Calculated properties

compound & space group & case & observed & theory & remark & V/N [Å³ per atom] \\
\hline
SnPb2O6 & C2/m & - & - & WC & - & 12.8 \\
ordered Sn0.4Si0.6 & R-3m & - & - & PBEsol & - & 25.5 \\
Al5GaAs6 & P31m & - & - & GFN1-xTB (tight binding) & - & 22.0 \\
CGeSi4 & Imm2 & -1.5% uniaxial strain along [100] & - & PBEsol & - & 16.5 \\
zirconium orthosilicate & F222 & - & ZrSiO4 (I41/amd): volume 10.99 Å³/atom (diffraction) & SevenNet-0+D3(BJ) (machine-learned potential) & - & 19.1 \\
HfZr2Nb2N5 & Cm & - & - & PET-MAD-S 1.6 (machine-learned potential) & - & 11.6 \\
sulphur & P3121 & - & S (Fddd): volume 25.78 Å³/atom (diffraction) & SevenNet-l3i5 (machine-learned potential) & doubtful: it relaxed to a cell whose proportions differ from the given one's by over 8% & 31.6 \\
BaHg & Pm-3m & +1% biaxial strain in the (001) plane & - & PET-OMat-S (machine-learned potential) & - & 38.2 \\
LuInGa2O6 & R3 & - & - & MACE-MPA-0 (machine-learned potential) & - & 11.5 \\
CaHfFe4 & F-43m & - & - & PBEsol & - & 14.2 \\
quartz (silicon dioxide) & P3221 & - & volume 12.54 Å³/atom (diffraction) & r²SCAN & - & 12.7 \\
γ′-trinickel aluminide & Pm-3m & +2.4% uniaxial strain along [001] & - & MEAM (force field) & - & 11.5 \\
MgZnSSe & P3m1 & at 3 GPa & - & r²SCAN & - & 21.7 \\
TaZrN2 & P-6m2 & - & - & PBE & - & 11.3 \\
selenium & P3121 & - & volume 27.10 Å³/atom (diffraction) & PBEsol & - & 24.0 \\
ordered Sn0.4Si0.6C & R3m & - & - & PBEsol & - & 12.9 \\
NiAs-type aluminum arsenide & - & - & AlAs (F-43m): volume 22.67 Å³/atom (diffraction) & PET-MAD-S 1.6 (machine-learned potential) & - & 18.2 \\
zinc germanium nitride & P-6m2 & - & ZnGeN2 (Pna21): volume 11.40 Å³/atom (diffraction) & PBE+D3(BJ) & - & 13.0 \\
InGa2BN4 & Pm & - & - & PET-OMAD-S (machine-learned potential) & - & 10.7 \\
CdMnTe2 & Cm & -1.5% uniaxial strain along [010] & - & PBEsol & - & 31.3 \\
AgSnF6 & P-1 & +3% biaxial strain in the (001) plane & unstrained AgSnF6 (P-1): volume 14.73 Å³/atom (diffraction) & SevenNet-l3i5 (machine-learned potential) & doubtful: it relaxed to a cell whose proportions differ from the given one's by over 8% & 17.0 \\
ScZn3 & P63/mmc & - & - & PET-MAD-S 1.6 (machine-learned potential) & - & 16.1 \\
W2MoReSe8 & Pm & - & - & PBE+D3(BJ) & - & 20.2 \\
WMoN2 & Pmm2 & - & - & RPBE & - & 10.4 \\